First-principles data

formula & symmetry & case & functional & remark & result & lab value \\
\hline
CdGa2SiAs4 & I-42m & - & MACE-MPA-0 (machine-learned potential) & - & bulk modulus 63 GPa & - \\
CsYCdI6 & P312 & - & optB86b-vdW & doubtful: it relaxed to a cell whose proportions differ from the given one's by over 8% & calculated band gap 2.28 eV & - \\
Rb2TlInO4 & P2/m & under biaxial strain of +2% in the (010) plane & r2SCAN meta-GGA & - & static permittivity 13.0 & - \\
W2IrPt & I4/mmm & - & r2SCAN meta-GGA & - & density 20.82 g/cm³; mean distance to the nearest neighbour 2.733 Å; lattice constant a 3.865 Å; lattice constant c 8.059 Å; shortest distance from W to another atom 2.733 Å & - \\
Ge6SSe3Te2 & Pmm2 & - & SOGGA & - & energy of formation -0.18 eV per atom & - \\
Pd3Sn & Pmmn & - & DFT (PBEsol) & - & lowest optical phonon at the zone centre (negative if imaginary) 69.95 cm⁻¹ & - \\
ZrNi4Ag & F-43m & +2.4% biaxial strain in the (001) plane, other dimensions held & r2SCAN meta-GGA & - & mean distance to the nearest neighbour 2.549 Å; shortest distance from Ni to its first shell of neighbours 2.413 Å; longest distance from Ni to its first shell of neighbours 2.466 Å & - \\
MgHg3S2Te2 & R3m & under biaxial strain of +1% in the (0001) plane & DFT (PBEsol) & - & energy relative to the unstrained cell 1.373 meV/atom; mean in-plane stress, positive in tension 0.740 GPa & - \\
TiMoTe4 & P-6m2 & - & r2SCAN+rVV10 & without LO-TO splitting & top optical phonon 293 cm⁻¹ & - \\
Cs2CaS2O8 & R-3m & - & DFT (PBEsol) & - & shear modulus (Hill average) 10.65 GPa; Young's modulus (Hill average) 28.26 GPa; elastic constant C11 58.37 GPa; elastic constant C12 39.73 GPa; elastic constant C13 14.90 GPa & - \\
calcium pyrovanadate (Ca2V2O7) & C2/m & - & BLYP & - & calculated band gap 3.20 eV & Ca2V2O7 (P-1): band gap = 2.67 eV (powder, UV-visible absorption edge) \\
Nb3W5 & Im-3m & - & PBEsol+DMFT & - & largest lasting moment of a d shell in the paramagnet 0.044 μB; largest instantaneous moment of a d shell 1.699 μB; mass enhancement of the quasiparticles 1.023 & - \\
K2PtCl6-type K2RuBr6 & - & - & DFT (PBEsol) & - & density of states within about 0.2 eV of the Fermi level 0.555 states/eV per atom; spin polarisation near the Fermi level -98.95 %; shear modulus (Hill average) 6.58 GPa; Young's modulus (Hill average) 17.38 GPa; elastic constant C11 21.58 GPa; elastic constant C12 13.52 GPa & - \\
LuScZnIn & I4/mmm & under biaxial strain of -3% in the (110) plane & r2SCAN meta-GGA & - & density of states within about 0.2 eV of the Fermi level 0.630 states/eV per atom; energy relative to the unstrained cell 10.31 meV/atom; mean in-plane stress, positive in tension -2.433 GPa & - \\
FeSi2 & P4/mmm & -0.8% biaxial strain in the (001) plane & r2SCAN meta-GGA & - & strain normal to the (001) plane 0.341 % & - \\
3R-molybdenum(IV) selenide & - & under biaxial strain of +1.2% in the (0001) plane & vdW-DF-cx & - & volume 20.8 Å³ per atom & - \\
SrCaAl4Pt2Pb2 & Amm2 & - & DFT (PBEsol) & - & volume 22.1 Å³ per atom & - \\
CaMnF6 & R-3m & - & DFT (PBEsol) & doubtful & hole mass (harmonic mean over directions) 4.947 m_e & - \\
cubic boron monoarsenide & - & - & HSE06 hybrid DFT & - & volume 13.6 Å³ per atom & volume = 13.63 Å³/atom (diffraction) \\
Mg4ZnO5 & Immm & - & r2SCAN meta-GGA & - & longest distance from O to its first shell of neighbours 2.138 Å & - \\
ZrVC & P21/m & - & r2SCAN meta-GGA & - & volume 14.3 Å³ per atom & - \\
SrHfIrAl & F-43m & - & HSE06 hybrid DFT & - & onset of strong absorption (10 per μm) 1.893 eV; reflectance at 589 nm 57.65 %; refractive index at 589 nm 6.496; extinction coefficient at 589 nm 2.273; refractive index at 193 nm 1.482; extinction coefficient at 193 nm 2.377 & - \\
Mg5PdIn & P4/mmm & - & HSE06 hybrid DFT & - & volume 21.4 Å³ per atom & - \\
InGa2N2As & Imm2 & under biaxial strain of +1.5% in the (001) plane & r2SCAN meta-GGA & - & volume 16.1 Å³ per atom & - \\